Simulation summary

* BaNi2Zn3 (Cmcm): PBEsol V/N 17.3 Å3/atom
* TeP$_{2}$O$_{6}$F$_{2}$ (P$\bar{3}$): r2SCAN+rVV10 V/N 13.9 Å3/atom
* ordered MoS$_{1.5}$Se$_{0.5}$ (Pmc2$_{1}$): PET-OMat-S+D3(BJ) (machine-learned potential) V/N 18.0 Å3/atom
* Pd$_{2}$Cu$_{2}$In (C2/m): PET-MAD-S 1.6 (machine-learned potential) V/N 14.7 Å3/atom
* Ti$_{6}$Fe$_{2}$Co$_{3}$Ir (I4mm): r2SCAN (remark: doubtful) V/N 13.6 Å3/atom
* Ba$_{5}$Sb$_{2}$O$_{2}$ (C2/m): r2SCAN V/N 34.2 Å3/atom
* Mn$_{3}$FeCoPd$_{2}$Ni (C2/m): PBEsol V/N 13.0 Å3/atom
* AuZn$_{5}$ (P2$_{1}$/m): PET-MAD-S 1.6 (machine-learned potential) (remark: doubtful) V/N 14.7 Å3/atom
* YZrSe$_{3}$ (P2$_{1}$/m): PBEsol V/N 23.3 Å3/atom
* Co3Si4 (C2/m): r2SCAN V/N 12.3 Å3/atom
* manganese aluminum (MnAl) (Pm$\bar{3}$m): PBEsol V/N 12.4 Å3/atom
* Na$_{3}$CrSiCO$_{7}$ (P2$_{1}$/m): r2SCAN V/N 11.4 Å3/atom
* Ti$_{2}$Pt$_{6}$CuAg$_{3}$ (Cm): r2SCAN V/N 15.3 Å3/atom
* perovskite sodium iron trifluoride: HSE06 V/N 12.4 Å3/atom [experimental value: NaFeF3 (Cmcm): volume 11.95 Å³/atom (300 K, diffraction)]
* ordered Cd$_{0.6}$Zn$_{0.4}$Se$_{0.6}$S$_{0.4}$ (Cm): HSE06 V/N 25.1 Å3/atom
* Rh$_{4}$NiPdZn$_{6}$ (I4/mmm): MACE-MPA-0 (machine-learned potential) V/N 13.7 Å3/atom
* ordered Hf$_{0.2}$Zr$_{0.8}$Zn (P4/mmm): r2SCAN V/N 18.2 Å3/atom
* Sr$_{2}$AgAuBi$_{2}$ (P$\bar{4}$m2): r2SCAN V/N 30.4 Å3/atom
* VAu (P2$_{1}$/m): r2SCAN V/N 15.5 Å3/atom
* PtNi$_{5}$ (P$\bar{3}$m1): PBEsol V/N 11.5 Å3/atom
* Ba2UCoO6 (Fm-3m): HSE06 V/N 14.5 Å3/atom
* ScTaCo2Bi2 (Pmn21): PBEsol V/N 18.6 Å3/atom
* HfAuCuIn (F$\bar{4}$3m): PET-OMAD-S (machine-learned potential) V/N 17.4 Å3/atom
* Zr4CoIrPt2Cu4Al4 (I-42m): PBEsol V/N 15.2 Å3/atom